Simulation summary

formula & symmetry & case & method & remark & result & measured \\
\hline
CFN & I4mm & at 4 GPa & DD-RSH-CAM & - & computed band gap 10.94 eV & - \\
BiAs7S12 & Pm & - & r²SCAN+D3(BJ) & - & volume 22.4 Å³/atom & - \\
MgGeTl₂In₂O₈ & Cm & - & mBJ & - & computed smallest direct gap 1.656 eV & - \\
Nb4Ir4Ga2BiSb & I-4 & - & r²SCANh+SOC & - & computed band gap 1.14 eV & - \\
TaVN₂ & P-3m1 & - & MACE-MPA-0 (machine-learned potential) & without LO-TO splitting & highest zone-center phonon frequency 468 cm-1 & - \\
Ag2AlGaO4 & P2/m & - & SevenNet-0 (machine-learned potential) & without LO-TO splitting & highest zone-center phonon frequency 624 cm-1 & - \\
Y₂ErZn₆Al₆ & Fmmm & - & PET-OMat-S (machine-learned potential) & - & bulk modulus 81 GPa & - \\
RbMnBi & P4/nmm & - & WC & not the ground state & density of states within about 0.2 eV of the Fermi level 0.693 states/eV per atom; spin polarisation near the Fermi level -33.78 %; largest spin moment on one atom 3.878 μB; orbital moment of the most magnetic element 0.080 μB & ordered moment = 4.24 μB (powder, for Mn, 4.2 K, neutron diffraction) \\